HSE predicts that YbBe11Se12 [P-31m] has an average volume per atom of 16.0 Å^3/atom. r²SCAN predicts that the Nb-Rh compound Nb3Rh [P4/mmm] has an average volume per atom of 16.9 Å^3/atom. As measured, Nb3Rh (Pm-3n) has a volume of 16.73 Å³/atom (diffraction). r²SCAN predicts that AgMg2InS4 (silver magnesium indium sulfide) [Pmn21] has a bulk elastic modulus of 59 GPa. r2SCAN+U gives ZnNi9O10 [P-1] a shear modulus of 104 GPa and a modulus of elasticity of 267 GPa. HSE gives MoSi62Sb [R3m] a calculated energy band gap of 0.47 eV. r²SCAN predicts that Nb12WC13 (niobium tungsten carbide) [R-3] has a shear modulus of 211 GPa and a modulus of elasticity of 518 GPa. r2SCAN+rVV10 gives NdGaCl4 (neodymium gallium chloride) [I41/amd] a formation enthalpy of -2.02 eV atom⁻¹. r²SCAN predicts that Ni13Pd4PtIn6N4 (101) [P4/mmm] (no spin) has a surface energy per unit area of 1.43 J m-2. HSE predicts that Cu2MgSiSe4 [Pmn21] has a calculated energy band gap of 2.10 eV. r²SCAN predicts that the (130) surface of Gd3SiON3H2 [Cmc21] has a surface energy per unit area of 1.05 J m-2. r2SCAN+rVV10 predicts that Ag2CdSnSe4 (silver cadmium tin selenide) [Pm] has an average volume per atom of 27.7 Å^3/atom. HSE06 (on a learned potential's structures, which DFT didn't relax again where its forces were small, with any size correction from that potential's own relaxations, and in HSE06's lattice) predicts that V3(PO4)2 [P21/c] (ion: Cu, by: interstitial, directions: 1) has a lowest barrier to long-range interstitial Cu migration with the HSE06 hybrid functional of 2.50 eV.